compound, symmetry, case, functional, remark, result, observed
ilmenite lithium niobate, -, -, vdW-DF2, -, "computed direct gap E_g,dir 3.867 eV", LiNbO3 (R3c): smallest direct gap 4.12 eV (optical absorption)
PdNiSi₂, #31, -, DFT (PBE), -, lattice parameter a 3.383 Å; b-axis lattice constant 5.458 Å; lattice parameter c 5.940 Å, -
anti-K2NiF4-type Sr₄Sb₂O(100) surface, -, thickness t = 9.9 Å, DFT (PBEsol), -, electron affinity χ 2.4 eV, -
MgZnSe2, P3m1, "I substituting for Se (site 2 of 6), 1 in 18", DFT (PBE), -, ΔE_sub 2.0 eV, -
vanadium(III) oxychloride (VOCl), #59, "free-standing 2D crystal, 2-layer", r2SCAN+D3(BJ), -, net magnetic moment μ 0.7 μ_B/atom, -
8H-zinc sulfide, #186, "P dopant on a S site (site 3 of 4), 12.5% P substitution", r2SCAN meta-GGA, -, lattice parameter a 3.786 Å; lattice parameter c 25.22 Å; mean dopant-site bond length (CN = 4) 2.375 Å; ΔV_atom/V_atom 0.063 %, -
Cs2TeSe2, Cmc21, -, DFT (PBE), -, formation energy from the elements -0.9 eV per atom, -
Tl₃InS₄, #97, -, DFT (PBEsol), -, volume per atom 25 Å^3/atom, -
HfPN₃, #38, "Si dopant on a P site, on 1 of 6 sublattice sites", PET-OMat-S (machine-learned potential), -, ΔE_sub -0.4 eV, -
Hf3S4, C2/m, "(001) surface, 11.2 Å film", DFT (PBEsol), -, work function Φ 3.7 eV, -
GdPd2P2, I4/mmm, "(100) surface, 8.2 Å film", r2SCAN meta-GGA, -, work function Φ 4.1 eV, -
MnP-type platinum silicide(100) surface, -, thickness t = 11.2 Å, optB86b-vdW, doubtful: it includes the strain energy of another functional's geometry, surface energy 1.8 J/m², -
Ag₄HfS₄, #121, "P dopant on a S site, on 1 of 16 sublattice sites", DFT (PBE), -, lattice parameter a 6.108 Å; lattice parameter c 11.40 Å; mean dopant-site bond length (CN = 5) 2.480 Å; ΔV_atom/V_atom -0.077 %, -
Ba₂CaMoO₆, #87, "neutral missing O atom (6-fold site), 30-site supercell", r2SCAN meta-GGA, "doubtful: the moment doesn't fit the electron count, so bands are partly filled on this k-mesh", net spin magnetisation per cell 1.875 μB; largest atomic spin magnetic moment 0.459 μB, -
antimony (Sb), -, "(101̄1)-oriented film, around 11 Å in thickness", DFT (PBE), -, lattice parameter a 4.380 Å; b-axis lattice constant 8.092 Å; mean nearest-neighbour (NN) spacing 2.968 Å; height difference Δz between the highest and lowest atoms 8.948 Å, -
ordered Zn₀.₇₅Cd₀.₂₅Te₀.₂₅Se₀.₇₅, #160, -, HSE06@PBE, -, computed electronic band gap 1.7 eV, -
Si2GeSn, P-4m2, "neutral Si vacancy, under +2% of biaxial strain in the (001) plane, 32-atom cell, from the pure elements", DFT (PBEsol), -, defect formation energy 2.0 eV, -
Pd5Cu2, C2/m, "(100) surface, 16.4 Å film", DFT (PBE), -, work function Φ 4.9 eV, -
MnNiCl4, -, sheet, HSE06 hybrid DFT, -, E_vac − E_VBM 7.5 eV, -
W2B, I4/mcm, "Ta substituting for W, 1 in 16", DFT (PBEsol), -, D(E) averaged from about 0.4 eV below to about 0.4 eV above E_F 0.524 states/eV per atom, -
BeZn₃S₄, #160, "neutral missing Zn atom (site 2 of 3), 32-site supercell", DFT (PBE), -, computed largest gap near E_F 2.613 eV; computed HOMO-LUMO energy gap ΔE_HL 0.000 eV, -
NiCuAl₃, #156, -, DFT (PBE), -, compression modulus 119 GPa, -
Au₂In₂SnSb, #38, -, optB88-vdW, doubtful: it includes the strain energy of another functional's geometry, mixing energy relative to AuInSn and AuInSb in the Amm2 structure 3.365 meV/atom, -
nickel (Ni), #225, "(311) face, thickness t = 14.5 Å", MEAM (force field), -, surface energy 2.0 J/m², Ni (Fm-3m): mean surface energy 1.86 J/m² (in ultra high vacuum or helium)